Computed values

Sn3PbF4Br4 (Cm) by SOGGA -> calculated bandgap energy 2.16 eV
Zr2TaIr (P42/mmc) by r2SCAN+rVV10+SOC -> atomic volume 18.5 Å³/atom
Ir2CdAl (P4/mmm), lattice parameters set to Ir2ZnAl values by PBEsol+SOC -> density of states N(E) averaged over approximately E_F ± 0.2 eV 0.323 states/eV per atom
IrAu3 (Pm-3m) by r2SCAN (remark: doubtful) -> electron-phonon coupling strength λ 0.423, electron mean free path at room temperature 5.998 nm
BaSrTiSeS3 (P2_1) by MACE-MPA-0 (machine-learned potential) (remark: doubtful: the cell and its end members may not have kept one structure) -> ΔE_mix vs. P21/m BaSrTiS4 and P21/m BaSrTiSe4 3.929 meV atom⁻¹
K2NaInBr4 (P2/m) by PBEsol -> atomic volume 33.0 Å³/atom
LuMgTi4Co6 (I4/mmm) by PBEsol -> magnetization M 0.02 μB per atom
ZnSiN2 (R3m), biaxial ε_∥ = -1.5%, (10-10) plane by PBEsol on HSE06 bands + spin-orbit coupling -> electron mobility (directional average, 300 K) 330.4 cm² V⁻¹ s⁻¹, average electron mobility μ_e parallel to the strain plane at room temperature 276.8 cm² V⁻¹ s⁻¹, electron mobility perpendicular to the strained plane at room temperature 437.6 cm² V⁻¹ s⁻¹, 300 K hole mobility μ_p, avg. over crystal directions 80.35 cm² V⁻¹ s⁻¹, average hole drift mobility in the plane of strain at room temperature 94.21 cm² V⁻¹ s⁻¹, hole mobility perpendicular to the strained plane at room temperature 52.62 cm² V⁻¹ s⁻¹
CaGeP2O8 (C2/m), lattice parameters set to SrGeP2O8 values by LDA -> calculated lowest direct band-gap energy E_dir 3.812 eV
AuInTe4 (C2/m), +3% biaxial strain in the (001) plane, other dimensions held by r2SCAN -> density of states N(E) averaged over approximately E_F ± 0.2 eV 0.214 states/eV per atom, strain energy 8.358 meV atom⁻¹, mean in-plane stress σ_∥ (positive = tensile) 1.603 GPa
ScRhZn4 (F-43m) by BLYP -> atomic volume 15.2 Å³/atom
Ba2HgCu (R3m) by TPSS (remark: doubtful: it includes the strain energy of another functional's geometry) -> ΔH_f -0.21 eV atom⁻¹
Pb6CdSTe6 (R3m), biaxially strained by +1.5% in the (0001) plane, cell otherwise fixed by r2SCAN (remark: without LO-TO splitting) -> ω_max(Γ) 181 cm⁻¹
GaAl2As3 (I-4m2) by HSE06 -> calculated lowest direct band-gap energy E_dir 2.124 eV
HgCd2S2Se (I-4m2) by r2SCAN -> atomic volume 26.8 Å³/atom
chalcopyrite CuGaS2 (I-42d), uniaxially strained by -3% along [110] by HISS+SOC (remark: without LO-TO splitting) -> ω_max(Γ) 388 cm⁻¹; vs measured: unstrained CuGaS2 (chalcopyrite, I-42d): highest zone-centre phonon 372 cm⁻¹ (Raman spectroscopy)
PbO2 (C2/m) by r2SCAN (remark: doubtful: the gap is so narrow that the bands may be crossed or inverted) -> calculated bandgap energy 0.07 eV; vs measured: PbO2 (β, P42/mnm): optical gap 1.7 eV
Ca2HfZrO6 (C2/m) by MACE-MPA-0 (machine-learned potential) -> atomic volume 12.9 Å³/atom
NaAlAsH (P6_3mc), under 3 GPa by r2SCAN -> a 3.932 Å, unit-cell edge length c 10.33 Å, ρ 3.024 g/cm^3, mean nearest-neighbor separation 2.021 Å, shortest center-to-vertex distance in the Al coordination polyhedron 1.642 Å, longest Al bond length in the first coordination shell 1.642 Å
BeZn4SeTe4 (Imm2) by r2SCAN -> atomic volume 26.2 Å³/atom
Mg2SnGeN4 (Pc) by PET-OMAD-S+D3(BJ) (machine-learned potential) -> Voigt–Reuss–Hill shear modulus 70.03 GPa, isotropic Young's modulus in the Voigt–Reuss–Hill (VRH) scheme 180.9 GPa, maximum phonon frequency at Γ (simulation cell) 723.6 cm⁻¹, ΔE_mix vs. Pna21 MgGeN2 and Pna21 MgSnN2 3.581 meV atom⁻¹, Hill-averaged Poisson ratio 0.292, longitudinal wave velocity of the polycrystalline aggregate 6.981 km/s
V2Pt3Zn (P4/mmm), uniaxially strained by -0.75% along [001] by r2SCAN+SOC -> atomic volume 14.0 Å³/atom
AuCu (C2/m) by HSE06 -> calculated bandgap energy 0.00 eV
BiSb3Te4S2 (Pm) by HSE06+D3(BJ) (remark: doubtful: the gap is so narrow that the bands may be inverted) -> effective mass of electrons 0.08 m_e